Crystal & Space group & System & Theory & Remark & Volume per atom [Å³/atom] & experimental value \\
\hline
α-GeSe & Pnma & +1.5% biaxial strain in the (001) plane & rev-vdW-DF2 & - & 23.8 & unstrained GeSe (Pnma): volume = 22.91 Å³/atom (diffraction) \\
ordered HgS0.2Se0.2Te0.6 & R3m, rhombohedral & +0.8% biaxial strain in the (0001) plane & PET-OMAD-S (machine-learned potential) & - & 31.8 & - \\
PbPd6Bi & Cmmm & Cmmm order & PBEsol & - & 16.6 & - \\
MgZnNa4Si2Se8 & Amm2 & at 3 GPa & r2SCAN & - & 24.8 & - \\
BaMn2Ge2 & I4/mmm, tetragonal & spins alternating (001) planes & r2SCAN & doubtful: it relaxed to a cell whose proportions differ from the given one's by over 8% & 23.6 & - \\
Hf3TiO8 & R-3m & at 12 GPa & MACE-MPA-0+D3(BJ) (machine-learned potential) & - & 9.9 & - \\
Sr2NiI & P21/m & - & PET-OMat-S (machine-learned potential) & - & 33.8 & - \\
SnO & Cmce, orthorhombic & at 6 GPa & r2SCAN+D3(BJ) & - & 15.4 & SnO (P4/nmm) at ambient pressure: volume = 17.48 Å³/atom (diffraction) \\